Formula & Space group & System & Functional & Remark & Result & expt. \\
\hline
wurtzite magnesium telluride & No. 186 & P = 1 GPa & PBEsol & - & minimum optical phonon frequency ω_min at the Γ point (imaginary modes negative) 33.81 1/cm; Tr(κL)/3 at 300 K 6.182 W m-1 K-1; κL (⊥ c, 300 K) 5.841 W m-1 K-1; lattice contribution to the c-axis thermal conductivity at 300 K 6.863 W m-1 K-1; κl,avg (300 K, no isotope scattering) 6.340 W m-1 K-1 & - \\
HfNbNi & Ima2 & - & r²SCAN & - & electronic density of states near the Fermi level (within about 0.2 eV) 0.967 states/eV per atom; polarization-averaged intraband plasma energy 3.517 eV; ⟨ρλ⟩ (orientational average) 12.54 10⁻¹⁶ Ω m² & - \\
tetragonal magnesium selenide (MgSe) & No. 136 & under biaxial strain of -0.8% in the (100) plane & evGW@r2SCAN & - & calculated bandgap energy 4.94 eV & unstrained MgSe (zinc blende, F-43m): band gap = 4.05 eV (300 K) \\
Cs2TaOBrCl4 & I4mm & - & r²SCAN & - & directionally averaged hole effective mass (harmonic mean) 1.402 mₑ; highest Γ-point phonon frequency of the simulation cell 930.4 1/cm; excess enthalpy over a mechanical mixture of I4mm Cs2TaOCl5 and I4mm Cs2TaOBr5 -1.631 meV atom⁻¹ & - \\
Hf3SnC & Pm-3m & - & optB88-vdW & - & minimum optical phonon frequency ω_min at the Γ point (imaginary modes negative) 110.6 1/cm & - \\
tetragonal CdHgC4N4Se4 & No. 82 & - & r²SCAN & - & formation energy per atom 0.21 eV atom⁻¹ & - \\
triclinic CuNb2S5O & No. 1 & - & optPBE-vdW & - & formation energy per atom -0.96 eV atom⁻¹ & - \\
rhombohedral In7P2As2Sb3 & No. 160 & +1.2% strain applied along the [0001] axis & r²SCAN & - & a 4.403 Å; c-axis lattice parameter 76.77 Å; mass per unit volume 5.337 g/cm³; mean NN distance 2.667 Å; distance from phosphorus to the closest atom in its first coordination shell 2.573 Å; maximum first-shell bond length around phosphorus 2.656 Å & - \\
rhombohedral Ca2LaTaO6 & No. 148 & - & r²SCAN & - & directionally averaged hole effective mass (harmonic mean) 2.871 mₑ & - \\
monoclinic Cd6TeSe5 & No. 8 & - & HSE06 & - & average volume per atom 30.0 Å³/atom & - \\
monoclinic SrTiF5 & No. 15 & P = 1.5 GPa & r2SCANh & - & average volume per atom 16.1 Å³/atom & - \\
monoclinic AlB3N4 & No. 8 & - & rev-vdW-DF2 & - & average volume per atom 8.6 Å³/atom & - \\
GaAl3P2As2 & Pmm2 & at 1.5 GPa & PBEsol & without LO-TO splitting & top zone-centre optical mode 445 1/cm & - \\
BaSi6N8O & Imm2 & -3.6% biaxial strain in the (001) plane & HSE06 & - & calculated Eg^dir 5.816 eV & - \\
rhombohedral BiGaO3 & No. 148 & - & revTPSS & doubtful: it includes the strain energy of another functional's geometry & formation energy per atom -1.48 eV atom⁻¹ & - \\
tetragonal Pt5Au & No. 123 & +2.4% biaxial strain in (001), no Poisson relaxation & r²SCAN & - & mean NN distance 2.815 Å; distance from platinum to the closest atom in its first coordination shell 2.802 Å; maximum first-shell bond length around platinum 2.933 Å & - \\
monoclinic Y2TeSeF2 & No. 12 & - & PBEsol & doubtful & low-frequency dielectric constant 20.5 & - \\
Pb2Sn2HgS5 & Cm & +1.5% biaxial strain in the (010) plane & MACE-MPA-0 (machine-learned potential) & - & average volume per atom 27.0 Å³/atom & - \\
cubic magnesium polonide (MgPo) & No. 216 & - & PBEsol+SOC & - & formation energy per atom -0.45 eV atom⁻¹ & - \\
cubic Ni4SnSiO8 & No. 216 & - & PBEsol & - & longitudinal sound velocity vl (polycrystalline) 6.662 km/s; vt (polycrystal) 3.001 km/s; Debye temperature ΘD from the average sound velocity 466.1 K & - \\
RbK5P2 & P3m1 & -1.5% biaxial strain in the (0001) plane & PBEsol & without LO-TO splitting & top zone-centre optical mode 174 1/cm & - \\
CrB-type niobium monoboride & - & under biaxial strain of +4.5% in the (010) plane & HSE06 & - & calculated bandgap energy 0.00 eV & unstrained NbB (Cmcm): band gap = 0 eV (a metal, no gap) \\
orthorhombic Zr2VWCo2Si4 & No. 21 & - & PBEsol & - & formation energy per atom -0.51 eV atom⁻¹ & - \\
orthorhombic AgAlSSe & No. 24 & - & SG4 & - & formation energy per atom -0.60 eV atom⁻¹ & - \\